r²SCAN gives Mo$_{2}$N$_{3}$W (space group P$\bar{6}$m2) (+2% (11$\bar{2}$0) biaxial strain) a volume per atom of 10.3 Å^3/atom.
PET-OMat-S (machine-learned potential) predicts that AuIn (space group P4/mmm) has a volume per atom of 21.4 Å^3/atom.
GFN1-xTB (tight binding) gives Ga$_{3}$O$_{6}$Sc (space group Cm) a volume per atom of 10.3 Å^3/atom.
r²SCAN gives B$_{4}$Co$_{2}$FeNi (space group Pm) a volume per atom of 7.7 Å^3/atom.
r²SCAN predicts that cubic SrRuO3 (space group Pm-3m) (at 10 GPa) (remark: doubtful) has a volume per atom of 11.7 Å^3/atom. In experiments on SrRuO3 (Pnma) at ambient pressure, the volume is 12.08 Å³/atom (diffraction).
GFN1-xTB (tight binding) gives SiSn$_{3}$ (space group P$\bar{4}$m2) a volume per atom of 30.6 Å^3/atom.
GGA-PBE gives Al$_{2}$GaN$_{6}$Sc$_{2}$Y (space group C2) (at 2 gigapascals) a volume per atom of 10.8 Å^3/atom.
PET-OMat-S (machine-learned potential) predicts that SnSi6C7 (space group R3m) (+2% biaxial strain in the (0001) plane) has a volume per atom of 11.7 Å^3/atom.
GFN1-xTB (tight binding) predicts that C$_{4}$Ge$_{4}$Si$_{7}$Sn (space group P3m1) (-0.8% (0001) biaxial strain) has a volume per atom of 16.8 Å^3/atom.
SevenNet-l3i5 (machine-learned potential) predicts that CdMgO$_{4}$Zn$_{2}$ (space group Pm) has a volume per atom of 13.4 Å^3/atom.
GGA-PBEsol predicts that AuCu3-type Pd$_{3}$Sc has a volume per atom of 15.3 Å^3/atom. When it is measured, the volume is 15.63 Å³/atom (diffraction).
SevenNet-l3i5 (machine-learned potential) predicts that CuAu3 (space group Pm-3m) has a volume per atom of 16.7 Å^3/atom. Experiment gives CuAu3 (Pm-3m) a volume of 15.76 Å³/atom (diffraction).
GGA-PBEsol predicts that HfNbSi$_{4}$Ti$_{2}$ (space group Pmmm) (+1.5% (100) biaxial strain) has a volume per atom of 15.5 Å^3/atom.
GGA-PBE gives YBO3 (space group Pm-3m) a volume per atom of 8.5 Å^3/atom. Experimentally, YBO3 (Cmcm) has a volume of 10.89 Å³/atom (diffraction).
GGA-PBEsol predicts that Fe$_{2}$NiPt (space group Cmmm) has a volume per atom of 12.2 Å^3/atom.
PET-OMat-S (machine-learned potential) predicts that BaFeHfO$_{4}$ (space group I4mm) has a volume per atom of 14.2 Å^3/atom.